Simulation summary

Q: What does DFT (PBE) give for Co2AlSb (space group Pmn21)?
A: The energy of formation is -0.15 eV/atom.

Q: What does DFT (PBEsol) give for GeSiC2 (space group No. 156)?
A: The energy of formation is 0.06 eV/atom.

Task: estimate the DFT (r2SCAN) result for 3R-MoSSe (space group No. 160) (remark: doubtful: it includes the strain energy of another functional's geometry).
Answer: energy of formation -0.86 eV/atom

Q: What does LAK give for Pb2SnTiO6 (space group No. 160)?
A: The energy of formation is -2.21 eV/atom.

Task: estimate the DFT (PBE) result for Pt4GeSi (space group P-6m2).
Answer: energy of formation -0.32 eV/atom

Task: estimate the PET-MAD-S 1.6 (machine-learned potential) result for ZrWN (space group No. 8).
Answer: energy of formation -0.82 eV/atom

Task: estimate the MACE-MPA-0 (machine-learned potential) result for Ta3GeO8 (space group I-42m).
Answer: energy of formation -2.51 eV/atom

Task: estimate the revTPSS result for Ge2BiIn3Te8 (space group No. 6) (remark: doubtful: it includes the strain energy of another functional's geometry).
Answer: energy of formation -0.06 eV/atom

Task: estimate the PET-MAD-S 1.6 (machine-learned potential) result for AlB7P8 (space group P-6m2) (remark: doubtful: it includes the strain energy of another functional's geometry).
Answer: energy of formation 0.05 eV/atom

Task: estimate the SevenNet-l3i5+D3(BJ) (machine-learned potential) result for CeCuSnH (space group No. 164).
Answer: energy of formation -0.48 eV/atom

Task: estimate the DFT (PBE) result for Pd2LiBi (space group No. 221) (remark: doubtful: it includes the strain energy of another functional's geometry).
Answer: energy of formation -0.34 eV/atom

Q: What does PBE+D3(BJ) give for P5I2 (space group No. 166)?
A: The energy of formation is 0.15 eV/atom.

Q: What does MACE-MPA-0 (machine-learned potential) give for Ga2AlPAs2 (space group No. 5)?
A: The energy of formation is -0.43 eV/atom.

Q: What does r2SCAN+D4 give for Zn2SSe (space group No. 8) (remark: doubtful: it includes the strain energy of another functional's geometry)?
A: The energy of formation is -0.92 eV/atom.

Task: estimate the DFT (LDA) result for In4GaAs3Sb2 (space group Cm) (remark: doubtful: it includes the strain energy of another functional's geometry).
Answer: energy of formation -0.16 eV/atom

Q: What does PET-OMat-S (machine-learned potential) give for L21 TmAg2In?
A: The energy of formation is -0.35 eV/atom.

Q: What does DFT (PBE) give for Zr3Ag3Sn2 (space group No. 99) (remark: doubtful: it includes the strain energy of another functional's geometry)?
A: The energy of formation is -0.21 eV/atom.

Task: estimate the DFT (PBE) result for MgZnW2O8 (space group No. 3) (remark: doubtful: it includes the strain energy of another functional's geometry).
Answer: energy of formation -2.23 eV/atom

Q: What does DFT (PBE) give for Sn4Ge9Si3 (space group No. 156) (remark: doubtful: it includes the strain energy of another functional's geometry)?
A: The energy of formation is 0.09 eV/atom.

Task: estimate the LAK result for W3MoO12 (space group No. 107) (remark: doubtful: it includes the strain energy of another functional's geometry).
Answer: energy of formation -2.32 eV/atom

Task: estimate the r2SCAN+rVV10 result for WCoNiPdSi8 (space group R3m).
Answer: energy of formation -0.19 eV/atom

Task: estimate the MACE-MPA-0 (machine-learned potential) result for RbGeBrI2 (space group No. 8).
Answer: energy of formation -1.05 eV/atom

Q: What does PET-OMat-S (machine-learned potential) give for HfSnS4 (space group I41/a)?
A: The energy of formation is -0.83 eV/atom.

Task: estimate the MACE-MPA-0+D3(BJ) (machine-learned potential) result for Ba2SrTi3O9 (space group No. 65).
Answer: energy of formation -3.34 eV/atom

Task: estimate the DFT (LDA) result for AgSb2AlSe5 (space group P3m1) (remark: doubtful: it includes the strain energy of another functional's geometry).
Answer: energy of formation -0.31 eV/atom

Q: What does DFT (PBEsol) give for Sn2PbS3 (space group P-3m1)?
A: The energy of formation is -0.49 eV/atom.

Task: estimate the DFT (LDA) result for LaWSb3 (space group No. 57) (remark: doubtful: it includes the strain energy of another functional's geometry).
Answer: energy of formation -0.37 eV/atom

Q: What does BLYP give for CaSrRu2O6 (space group No. 225) (remark: doubtful: it includes the strain energy of another functional's geometry)?
A: The energy of formation is -1.86 eV/atom.

Task: estimate the rev-vdW-DF2 result for CaScFe4 (space group No. 216) (remark: doubtful: it includes the strain energy of another functional's geometry).
Answer: energy of formation 0.00 eV/atom

Q: What does PET-OMAD-S (machine-learned potential) give for SrHg (space group No. 221)?
A: The energy of formation is -0.58 eV/atom.

Task: estimate the DFT (PBEsol) result for antifluorite dirhodium phosphide.
Answer: energy of formation -0.81 eV/atom

Q: What does DFT (PBE) give for γ-Si3N4 (space group Fd-3m)?
A: The energy of formation is -0.96 eV/atom.
In experiments on it, the formation enthalpy is -776 kJ/mol (powder, oxide melt drop solution calorimetry).